First-principles data

## W$_2$HfMoS$_4$Se$_4$ in Pm
PBE+D3(BJ) results
volume: 19.3 Å³ per atom

## rutile chromium dioxide in P4$_2$/mnm
GGA-PBEsol results
volume: 9.3 Å³ per atom
expt.: volume = 9.50 Å³/atom (diffraction)

## trigonal tellurium
GGA-PBEsol results
volume: 32.0 Å³ per atom
expt.: volume = 33.77 Å³/atom (diffraction)

## Nb$_6$AlAu in Pm$\bar{3}$
PET-MAD-S 1.6 (machine-learned potential) results
volume: 17.7 Å³ per atom

## Ta2NbW5C2N6 in I4mm
PET-OMAD-S (machine-learned potential) results
remark: doubtful: it relaxed to a cell whose proportions differ from the given one's by over 8%
volume: 10.5 Å³ per atom

## CrNi2S4 in Fd-3m
SevenNet-l3i5 (machine-learned potential) results
volume: 15.9 Å³ per atom

## Cd$_2$Al$_4$Se$_3$S$_5$ in Cm
PET-MAD-S 1.6 (machine-learned potential) results
volume: 20.7 Å³ per atom

## HfZrNbN$_3$ in P3m1
MACE-MPA-0 (machine-learned potential) results
volume: 11.6 Å³ per atom

## CdHgZnTe3 in Imm2
r²SCAN results
volume: 33.0 Å³ per atom

## GeSi$_2$N$_4$ in I$\bar{4}$2d
GGA-PBEsol results
volume: 10.1 Å³ per atom

## Cd$_3$ZnSe$_4$ in Pc
PET-OMat-S (machine-learned potential) results
volume: 28.2 Å³ per atom

## O1-cobalt dioxide
PBE+D3(BJ) results
remark: doubtful: the pseudopotential, basis or grid may have caused an error
volume: 9.9 Å³ per atom
expt.: CoO2 (Cm): volume = 10.12 Å³/atom (diffraction)

## KInS$_2$ in R$\bar{3}$m
r²SCAN results
volume: 24.0 Å³ per atom
expt.: KInS2 (C2/c): volume = 27.91 Å³/atom (diffraction)

## CdSbS$_2$Cl in Pnma
GGA-PBE results
volume: 24.4 Å³ per atom
expt.: volume = 23.80 Å³/atom (293 K, diffraction)

## ScInGa2Al4O12 in Pm
MACE-MPA-0 (machine-learned potential) results
volume: 10.9 Å³ per atom

## La$_2$PdPt$_3$Ga$_3$Al$_3$ in P3m1
PET-MAD-S 1.6 (machine-learned potential) results
volume: 18.5 Å³ per atom